Computed values

## lithium hexafluorophosphate (LiPF₆) in R3̄, rhombohedral
r2SCAN+rVV10 results
atomic volume: 13.0 Å³/atom

## Hf₂PtH₂ in I4/mmm, tetragonal
r2SCAN meta-GGA results
formation enthalpy: -0.73 eV/atom

## TaNbC₂ in R3̄m, rhombohedral
r2SCAN meta-GGA results
calculated density: 11.06 g/cc
decomposition energy ΔE_d (compound minus competing phases): 18 meV atom⁻¹
cohesive energy: 8.07 eV/atom
DOS at E_F: 0.33 per eV per atom

## cubic double perovskite barium magnesium rhenium oxide
r2SCAN meta-GGA results
lowest principal plasma energy: 1.44 eV
solar-weighted absorptance of a planar surface: 81 %
visible light transmittance of a film 200 nm thick: 64 %
reflectivity at 633 nm: 13 %
−Re(ε)/Im(ε) at a wavelength of 633 nm: 0.00
reflectance contrast between polarisations at 633 nm: 0 points

## LiSn₃ in I4/mmm, tetragonal
r2SCAN meta-GGA results
formation enthalpy: -0.04 eV/atom

## aluminum orthophosphate (AlPO₄) in I4̄3d, cubic
r2SCAN+rVV10 results
static dielectric constant κ: 4.0
experiment: AlPO4 (phase not stated): static permittivity 3 (microwave dielectric ceramic)

## LiZnAuBr₄ in Pc, monoclinic
r2SCAN+rVV10 results
calculated density: 4.91 g/cc
decomposition energy ΔE_d (compound minus competing phases): 100 meV atom⁻¹
cohesive energy: 2.73 eV/atom

## LiInI in Cmcm
r2SCAN+rVV10, from the optical spectrum results
intraband plasma frequency: 5.07 eV

## scandium oxyiodide (ScOI) in R3̄m, rhombohedral
r2SCAN+D4, averaged at 300 K results
average hole effective mass: 0.69 mₑ

## Li₂MgZn in F4̄3m, cubic
DFT (PBEsol) results
calculated density: 2.55 g/cc
DOS at E_F: 0.37 per eV per atom

## Ba₃SnS₄ in R3m, rhombohedral
HSE06 hybrid DFT results
calculated direct band gap: 2.07 eV

## LaY₂Ge in Cmcm, orthorhombic
r2SCAN meta-GGA results
calculated band gap E_g: 0.00 eV

## CsCuC4O4 in Cm
HSE06, on the structure from r2SCAN results
HSE06 electronic dielectric constant: 2.71

## Y2Au2Tl in P4/mbm
r2SCAN meta-GGA results
solar-weighted absorptance of a planar surface: 37 %
−Re(ε)/Im(ε) at a wavelength of 300 nm: 0.52
reflectivity at 300 nm: 49 %
visible light transmittance of a film 10 nm thick: 28 %
reflectance contrast between polarisations at 300 nm: 8 points

## CsMgScTe₃ in Cmcm, orthorhombic, element: Cs
a learned potential, harmonic, on a structure that the potential relaxed and DFT didn't results
frequency of the softest zone-centre optic mode with a machine-learning interatomic potential (negative when imaginary): 40 cm⁻¹
ML-potential frequency of the top Gamma-point phonon excluding the LO shift: 301 cm⁻¹
lowest cell-doubling zone-boundary phonon frequency (MLIP, imaginary modes shown as negative): 22 cm⁻¹
largest imaginary phonon frequency from a machine-learning potential (given as negative, 0 if none): 0 cm⁻¹
maximum phonon frequency (machine-learning potential): 310 cm⁻¹
⟨ω_ph⟩ (ML potential): 126 cm⁻¹

## NaBa₂Au₃ in P3̄m1, trigonal
r2SCAN meta-GGA results
width of the spectral range with hyperbolic behavior: 0.00 eV
C* (CIE L*C*h): 22
CIE 1976 lightness (L*): 48
redness (a*): 13
CIELAB b*: -18
lowest principal plasma energy: 3.52 eV

## cesium auride (CsAu) in Pm3̄m, cubic
HSE06 hybrid DFT results
calculated band gap E_g: 1.07 eV
experiment: optical gap 2.6 eV (optical absorption)

## SrPb₂F₆ in P3̄m1, trigonal
r2SCAN meta-GGA results
frequency of the highest optical mode at q = 0 neglecting LO–TO splitting: 323 cm⁻¹
wavenumber of the most intense Raman band in the 120–400 cm⁻¹ region: 267 cm⁻¹
differential Raman cross-section per unit volume of the most intense peak between 120 and 400 cm⁻¹: 19.8 10⁻⁹ per cm and steradian
combined scattering efficiency of all Raman peaks from 120 to 400 cm⁻¹ (longitudinal optical phonons omitted): 52.4 10⁻⁹ per cm and steradian
integrated intensity of the strongest Raman peak between 120 and 400 cm⁻¹ relative to the whole spectrum: 36 %

## CdMn₂Br₆ in P3̄1m, trigonal
r2SCAN+U+rVV10 results
formation enthalpy: -1.19 eV/atom

## δ-yttrium dihydride
r2SCAN meta-GGA results
λ⟨ω²⟩ (r2SCAN): 1249 meV²
logarithmic average phonon frequency ω_log in r2SCAN: 29.6 meV

## BaAu2S2 in I41/amd
r2SCAN meta-GGA results
calculated direct band gap: 1.90 eV
experiment: band gap 2.49 eV

## Li₃Ag₃H₂ in R3̄m, rhombohedral
vdW-DF3-opt2 results
formation enthalpy: -0.27 eV/atom

## Rb2NaTlF6 in Fm-3m
HSE06, on the structure from r2SCAN results
HSE06 electronic dielectric constant: 2.12

## tellurium trioxide (TeO₃) in Fd3̄m, cubic
r2SCAN meta-GGA results
formation enthalpy: -0.90 eV/atom
experiment: TeO3 (R-3c): formation enthalpy -348 kJ/mol (298 K)

## thallous fluoride (TlF) in Pbcm, orthorhombic
r2SCAN+rVV10 results
frequency of the lowest Γ-point optical mode: 41 cm⁻¹
highest zone-centre phonon wavenumber with the longitudinal-optical (LO) correction: 343 cm⁻¹
minimum principal static dielectric constant ε_s,min: 10.35

## Li₂SiN₂ in P4₂/nmc, tetragonal
r2SCAN+rVV10 results
calculated density: 2.79 g/cc
cohesive energy: 4.47 eV/atom

## IrAlSi in F4̄3m, cubic
DFT (PBEsol) results
calculated band gap E_g: 0.00 eV

## CsSn₂I₄Cl in I4/mcm, tetragonal
r2SCAN meta-GGA results
lightest principal electron mass: 0.50 mₑ
heaviest principal electron mass: 39.79 mₑ
m*_DOS,e: 1.51 mₑ
energy of the next band above the CBM at the same k-point, relative to the CBM: 0.07 eV
smallest splitting between the lowest and next conduction bands near the conduction band minimum: 0.07 eV
minimum eigenvalue of the hole effective-mass tensor: 1.46 mₑ

## Mg3ZnO4 in Cmmm
r2SCAN meta-GGA results
m*_DOS,e: 0.33 mₑ
lightest principal electron mass: 0.33 mₑ
heaviest principal electron mass: 0.34 mₑ
energy of the next band above the CBM at the same k-point, relative to the CBM: 3.68 eV
hole DOS mass: 18.11 mₑ
minimum eigenvalue of the hole effective-mass tensor: 2.31 mₑ

## Ca₂YOF₅ in P3m1, trigonal
r2SCAN meta-GGA results
position of the strongest Raman peak above 50 cm⁻¹: 410 cm⁻¹
Raman efficiency of the most intense line above 50 cm⁻¹: 26.0 10⁻⁹ per cm and steradian
differential Raman cross-section per unit volume summed over all non-LO lines above 50 cm⁻¹: 72.7 10⁻⁹ per cm and steradian
integrated intensity of the strongest Raman peak relative to the total above 50 cm⁻¹ (LO modes excluded): 36 %
frequency of the highest optical mode at q = 0 neglecting LO–TO splitting: 468 cm⁻¹

## Al₃BS₆ in P1, triclinic
r2SCAN meta-GGA results
atomic volume: 19.4 Å³/atom

## Na3LiBe2F8 in C2/c
r2SCAN meta-GGA results
net magnetization: 0.00 μB/atom